DFT results

kagome Sn2Fe3
functional: DFT-PBE
volume: 16.2 Å³/atom

hcp Cd
functional: DFT (LDA)
volume: 19.9 Å³/atom
measured: volume 21.59 Å³/atom (diffraction)

α′-Ga2S3 (Cc, No. 9)
functional: OFR2
volume: 21.4 Å³/atom
measured: volume 21.34 Å³/atom (294 K, diffraction)

rhombohedral FeBiO3
functional: PBE+D3
volume: 12.4 Å³/atom
measured: volume 12.48 Å³/atom (diffraction)

AgSbO3 (Fd-3m)
functional: DFT-HSE06
volume: 13.6 Å³/atom
measured: volume 13.44 Å³/atom (298 K, diffraction)

BiSbTeSe2 (R3m, No. 160)
functional: r2SCAN0
volume: 30.6 Å³/atom

Gd4GaSbS9 (Aea2)
functional: r2SCAN+D4
volume: 22.2 Å³/atom
measured: volume 22.16 Å³/atom (293 K, diffraction)

B2 RhHo
functional: DFT-PBEsol
volume: 18.9 Å³/atom
measured: volume 19.44 Å³/atom (diffraction)

orthorhombic CrB
functional: MACE-MPA-0 (a learned potential that was trained on PBE), at its own relaxed structure and not DFT's
volume: 8.2 Å³/atom
measured: volume 8.50 Å³/atom (diffraction)

Cr2MgO4 (Cmcm, No. 63)
functional: PBEsol, at 300 K with vibrations, on the crystal relaxed again in that
volume: 9.2 Å³/atom
measured: Cr2MgO4 (Fd-3m): volume 10.33 Å³/atom (diffraction)

InCl3 (C2/m, No. 12)
functional: RPBE
volume: 35.7 Å³/atom

BaCu2GeS4 (P3121)
functional: vdW-DF2
volume: 25.3 Å³/atom
measured: BaCu2GeS4 (P31): volume 21.65 Å³/atom (diffraction)